| compound | space group | case | method | remark | highest zone-center phonon [cm-1] | lab value |
|---|---|---|---|---|---|---|
| BaSrHfTiO₆ | F4̄3m | -2.25% biaxial strain in the (001) plane, other dimensions held | PBEsol | without LO-TO splitting | 885 | - |
| Co₄TiAl₃ | Im3̄m | - | PET-OMat-S (machine-learned potential) | without LO-TO splitting | 364 | - |
| PbGeC₂ | P4̄m2 | - | LDA | without LO-TO splitting | 642 | - |
| hcp Cd | - | - | revPBE+D3(BJ) | without LO-TO splitting | 116 | - |
| MgZnO₂ | P3m1 | -2% uniaxial strain along [0001] | rigid-ion Morse (force field) | without LO-TO splitting | 636 | - |
| Sc₂ZrN₂S₂ | P6̄m2 | - | MACE-MPA-0 (machine-learned potential) | without LO-TO splitting | 586 | - |
| CoNi₂Ag₃ | Cm | - | PET-OMat-S (machine-learned potential) | without LO-TO splitting | 216 | - |
| InScN₂ | P3m1 | - | PET-MAD-S 1.6 (machine-learned potential) | without LO-TO splitting | 557 | - |
| LiScCoH₅ | P4/nmm | +3% biaxial strain in the (001) plane | PBE | without LO-TO splitting | 1782 | - |
| β-Sn3N4 | P63/m | - | PET-OMat-S (machine-learned potential) | without LO-TO splitting | 735 | - |
| Fe₂CoCu | Cmmm | - | MACE-MPA-0 (machine-learned potential) | without LO-TO splitting | 269 | - |
| Ge₂CO₂ | I4̄m2 | - | PBE+D3(BJ) | without LO-TO splitting | 775 | - |
| YLuSi₂O₇ | C2 | - | MACE-MPA-0 (machine-learned potential) | without LO-TO splitting | 1039 | - |
| CaS₂ | I4/mmm | - | MACE-MPA-0 (machine-learned potential) | without LO-TO splitting | 488 | - |
| C | Fd-3m | - | LDA | without LO-TO splitting | 1334 | highest zone-centre phonon 1332 cm⁻¹ (diamond, single crystal, Raman) |
| rhombohedral BaTiO₃ | - | -2.4% biaxial strain in the (0001) plane | rigid-ion Morse (force field) | doubtful; without LO-TO splitting | 702 | unstrained BaTiO3 (R3m): highest zone-centre phonon 522 cm⁻¹ (single crystal, Raman scattering) |
| rock-salt CaO | - | at 9 GPa | PET-OMat-S (machine-learned potential) | without LO-TO splitting | 306 | CaO (Fm-3m) at ambient pressure: highest zone-centre phonon 311 cm⁻¹ |
| SnSiO₄ | C2 | - | SevenNet-l3i5 (machine-learned potential) | without LO-TO splitting | 1130 | - |
| MoFeCo2P2 | P-62m | - | SevenNet-0 (machine-learned potential) | without LO-TO splitting | 406 | - |
| Mn2BiAs | P-6m2 | - | SevenNet-l3i5 (machine-learned potential) | without LO-TO splitting | 222 | - |
| GeSi₇ | P4̄m2 | -3% biaxial strain in the (001) plane | GFN1-xTB (tight binding) | without LO-TO splitting | 462 | - |
| HfZr₃N₄ | Pm3̄m | - | SevenNet-0 (machine-learned potential) | without LO-TO splitting | 358 | - |
| CaCdZnS₃ | P3m1 | - | PBE | without LO-TO splitting | 328 | - |
| Sb₂S₃ | - | 2D sheet, +1% biaxial strain in its plane | PET-OMat-S (machine-learned potential) | without LO-TO splitting | 269 | - |
| TaNb₃P₄ | C2 | - | PET-OMat-S (machine-learned potential) | without LO-TO splitting | 390 | - |
| SnSi₃C₄ | P3m1 | - | PBEsol | without LO-TO splitting | 894 | - |
| GeBi₂SeTe₃ | Imm2 | - | PET-OMat-S (machine-learned potential) | without LO-TO splitting | 222 | - |
| WTe₂ | - | 2D sheet | Stillinger-Weber (force field) | without LO-TO splitting | 264 | - |
| PdAu₂Sn | Fm3̄m | - | PET-OMat-S (machine-learned potential) | without LO-TO splitting | 121 | - |
| Ga3Al2SbAs4 | R3m | - | MACE-MPA-0 (machine-learned potential) | without LO-TO splitting | 333 | - |
| CdHgZnSe₃ | P3m1 | - | Stillinger-Weber (force field) | without LO-TO splitting | 313 | - |
| InGa₃As₂Sb₂ | P3m1 | +1.6% biaxial strain in the (0001) plane | PBE | without LO-TO splitting | 231 | - |